formula & symmetry & case & theory & remark & result & lab value \\
\hline
GeSe$_2$(010) & Fdd2 & 15.5 Å film & PBE0@PBE & - & ionisation energy 6.71 eV & - \\
Li2ClF & P4/mmm & (110) surface, 7.1 Å film & HSE06+D3(BJ) & - & theoretical lowest direct band-gap energy E$_{dir}$ 7.606 eV & - \\
Ge4Si3 & Cm & In substituting for Ge (site 4 of 8), 1 in 24 & PET-MAD-S 1.6 (machine-learned potential) & - & ΔE$_{sub}$ 0.76 eV & - \\
Fe(001) & Fm-3m & 15.3 Å film & GGA-PBEsol & doubtful & E$_{vac}$ − E$_F$ 5.04 eV & Fe (Im-3m): work function 4.67 eV ((001) face) \\
CSi$_7$ & Pmm2 & - & GGA-PBE & - & theoretical gap between the highest occupied and lowest unoccupied levels 0.000 eV & - \\
MoWS$_4$ & P-3m1 & - & HSE06 hybrid DFT & - & theoretical widest band gap in the vicinity of the Fermi level 1.285 eV; theoretical gap between the highest occupied and lowest unoccupied levels 1.285 eV & MoWS4 (alloy, P63/mmc): band gap 1.4 eV (photoluminescence at ambient conditions) \\
cubic InN(110) & - & 5.3 Å film & HSE06 hybrid DFT & - & electron affinity 4.41 eV & InN (P63mc): electron affinity 5.8 eV \\
Sn$_2$SiGe$_3$ & P3m1 & - & MACE-MPA-0 (machine-learned potential) & - & average volume per atom 26.4 Å³/atom & - \\
AlCuCo(110) & F-43m & 9.7 Å film & GGA-PBEsol & - & avg. NN distance r$_{NN}$ 2.341 Å; shortest interatomic distance 2.278 Å & - \\
Bi$_3$Al$_2$Ga(010) & Imm2 & 20.2 Å film & revPBE & - & electron affinity 3.80 eV & - \\
YLa$_2$H$_6$F$_3$ & R-3m & - & revPBE & doubtful & m$_h$* (harmonic average over directions) 0.243 m0 & - \\
AlGaN$_2$ & P3m1 & - & PBE+D4 & - & theoretical widest band gap in the vicinity of the Fermi level 2.740 eV; theoretical gap between the highest occupied and lowest unoccupied levels 2.740 eV & - \\
Pb$_2$MgBr$_6$ & P-31m & - & GGA-PBE & - & m$_h$* (harmonic average over directions) 0.576 m0 & - \\
CsAsF6 & R-3 & (11-20) surface, 11.1 Å film & DFT-LDA & - & ionisation energy 9.56 eV & - \\
FeMnB$_8$(110) & P2/m & 7.5 Å film & MACE-MPA-0 (machine-learned potential) & - & surface energy γ 1.98 J m-2 & - \\
SnGe$_2$O$_6$ & C2 & - & GGA-PBE & - & electron band mass 0.41 m0 & - \\
W$_4$Se$_7$Te & P3m1 & - & GFN1-xTB (tight binding) & - & theoretical widest band gap in the vicinity of the Fermi level 0.855 eV; theoretical gap between the highest occupied and lowest unoccupied levels 0.855 eV & - \\
tetragonal SiS$_2$ & - & - & r2SCANh & - & theoretical band-gap energy 4.28 eV & - \\
CuPt-ordered In$_2$AsSb(11-20) & - & 4.5 Å film & GGA-PBEsol & - & theoretical band-gap energy 1.25 eV & InAs0.50Sb0.50 (alloy, zinc blende, F-43m): band gap 0.11 eV (film, 5 K, magneto-infrared transmission) \\
GeSe & - & 2D sheet & r2SCAN meta-GGA & - & m$_h$* (harmonic average over directions) 0.184 m0 & - \\
AlGa$_2$In$_2$P$_5$ & Cm & neutral In on the Ga site (site 1 of 2), 30-atom cell, from the pure elements & DFT-LDA & doubtful: it includes the strain energy of another functional's geometry & ΔE$_f$ 0.18 eV & - \\
ZrHfSe$_4$ & P-3m1 & Br dopant on a Se site (next to 3 Zr), under +1.5% of biaxial strain in the (0001) plane, 6.25% Br & DFT-LDA & doubtful & cell spin magnetic moment 0.070 μB; maximum local spin moment 0.009 μB & - \\
wurtzite SiGe(11-20) & - & 5.8 Å film, hydrogen-capped & GGA-PBEsol & - & distance between the slab's top and bottom atomic planes, not counting H 3.862 Å; shortest distance between non-H atoms 2.389 Å & - \\
WSiC2 & P3m1 & - & optB86b-vdW & - & DOS within ~0.2 eV of E$_F$ 0.269 states/eV per atom; average band velocity magnitude at E$_F$ 4.553 10⁵ m/s & - \\